Computed values

Compound & Symmetry & System & Theory & Remark & Result & lab value \\
\hline
ZrSiTe & P4/nmm & -0.5% biaxial strain in the (100) plane & PBE+D3(BJ) & - & lattice constant c 8.872 Å; volumetric mass density 6.711 g/cc; average nearest-neighbor distance 2.769 Å; minimum distance from Zr to its nearest neighbors 2.792 Å; maximum first-shell Zr–neighbour separation r$_{max}$ 2.891 Å; out-of-plane strain ε$_{⊥}$ for the (100) orientation 0.306 % & unstrained ZrSiTe (tetragonal, P4/nmm): c = 9.499 Å, density 6.309 g/cm³ (X-ray density from lattice parameters) \\
SrPdO$_{2}$ & P4/mmm, tetragonal & +2% biaxial strain in the (100) plane & PBEsol & - & lattice constant c 3.458 Å; volumetric mass density 6.587 g/cc; average nearest-neighbor distance 2.175 Å; minimum distance from O to its nearest neighbors 1.998 Å; maximum first-shell O–neighbour separation r$_{max}$ 2.062 Å; out-of-plane strain ε$_{⊥}$ for the (100) orientation -1.182 % & - \\
MgTl2C2 & P-3m1 & - & PBE & doubtful & lattice constant c 7.341 Å & - \\
FeCo$_{2}$Ni & P4/mmm, tetragonal & +1% uniaxial strain along [100] & LDA & - & lattice constant c 3.422 Å; volumetric mass density 9.477 g/cc; average nearest-neighbor distance 2.421 Å; minimum distance from Fe to its nearest neighbors 2.421 Å; maximum first-shell Fe–neighbour separation r$_{max}$ 2.439 Å; mean ε$_{trans}$ -0.386 % & - \\
tetragonal BaO2 & I4/mmm & - & PBEsol & doubtful & lattice constant c 6.752 Å & c = 6.841 Å (CaC2 type) \\
SrCaFe$_{2}$O$_{6}$ & P4/mmm, tetragonal & -1.5% biaxial strain in the (100) plane & PBE & - & lattice constant c 7.511 Å; volumetric mass density 5.102 g/cc; average nearest-neighbor distance 2.040 Å; minimum distance from Ca to its nearest neighbors 2.616 Å; maximum first-shell Ca–neighbour separation r$_{max}$ 2.696 Å; out-of-plane strain ε$_{⊥}$ for the (100) orientation 1.118 % & - \\
HfNbO4 & P-4m2 & -1.5% uniaxial strain along [100] & PBEsol & - & lattice constant c 5.048 Å; volumetric mass density 8.855 g/cc; average nearest-neighbor distance 2.042 Å; minimum distance from O to its nearest neighbors 2.023 Å; maximum first-shell O–neighbour separation r$_{max}$ 2.577 Å; mean ε$_{trans}$ 0.490 % & - \\
4H-Ge & P63/mmc & +3% biaxial strain in the (10-10) plane & PBEsol & - & lattice constant c 13.56 Å; volumetric mass density 5.027 g/cc; average nearest-neighbor distance 2.475 Å; minimum distance from Ge to its nearest neighbors 2.475 Å; maximum first-shell Ge–neighbour separation r$_{max}$ 2.536 Å; out-of-plane strain ε$_{⊥}$ for the (10$\bar{1}$0) orientation -1.658 % & unstrained Ge (4-layer polytype, P63/mmc): a = 3.99, c = 13.107 Å (powder X-ray diffraction refinement); unstrained Ge (diamond, Fd-3m): density 5.36 g/cm³ (293 K) \\
Ti4CN & I-4m2 & -1% uniaxial strain along [100] & PBEsol & - & lattice constant c 8.830 Å; volumetric mass density 4.758 g/cc; average nearest-neighbor distance 2.060 Å; minimum distance from Ti to its nearest neighbors 2.051 Å; maximum first-shell Ti–neighbour separation r$_{max}$ 2.091 Å; mean ε$_{trans}$ 0.212 % & - \\
ZnO & P4/mmm, tetragonal & -3% biaxial strain in the (001) plane & rev-vdW-DF2 & doubtful & lattice constant c 3.549 Å; out-of-plane strain ε$_{⊥}$ for the (001) orientation -0.589 % & - \\
MgF2 & P-3m1 & - & PBE+D3(BJ) & doubtful & lattice constant c 4.393 Å & - \\
MgGa5 & P-6m2 & - & PBEsol & doubtful & lattice constant c 13.35 Å & - \\
10H-ZnS & - & -3% biaxial strain in the (10-10) plane & PBE & - & lattice constant c 30.51 Å; volumetric mass density 4.155 g/cc; average nearest-neighbor distance 2.321 Å; minimum distance from Zn to its nearest neighbors 2.320 Å; maximum first-shell Zn–neighbour separation r$_{max}$ 2.349 Å; out-of-plane strain ε$_{⊥}$ for the (10$\bar{1}$0) orientation 2.486 % & unstrained ZnS (phase not stated): density 4.102 g/cm³; unstrained ZnS (wurtzite 10H, P63mc): a = 3.824, c = 31.2 Å \\
Nb$_{2}$CO & R$\bar{3}$m, rhombohedral & -1% uniaxial strain along [1-100] & PBEsol & - & lattice constant c 15.69 Å; volumetric mass density 7.941 g/cc; average nearest-neighbor distance 2.180 Å; minimum distance from Nb to its nearest neighbors 2.126 Å; maximum first-shell Nb–neighbour separation r$_{max}$ 2.357 Å; mean ε$_{trans}$ 0.351 % & - \\
RbCuTiN$_{2}$ & P$\bar{4}$m2, tetragonal & +1.5% uniaxial strain along [100] & r2SCAN & - & lattice constant c 6.492 Å; volumetric mass density 4.433 g/cc; average nearest-neighbor distance 2.199 Å; minimum distance from Rb to its nearest neighbors 2.931 Å; maximum first-shell Rb–neighbour separation r$_{max}$ 3.640 Å; mean ε$_{trans}$ -0.394 % & - \\
Cs2PtC2 & P-3m1 & -0.75% biaxial strain in the (10-10) plane & r2SCAN & - & lattice constant c 5.174 Å; volumetric mass density 5.529 g/cc; average nearest-neighbor distance 2.225 Å; minimum distance from C to its nearest neighbors 1.266 Å; maximum first-shell C–neighbour separation r$_{max}$ 1.266 Å; out-of-plane strain ε$_{⊥}$ for the (10$\bar{1}$0) orientation 0.709 % & unstrained Cs2PtC2 (P-3m1): a = 5.63, c = 5.229 Å (diffraction) \\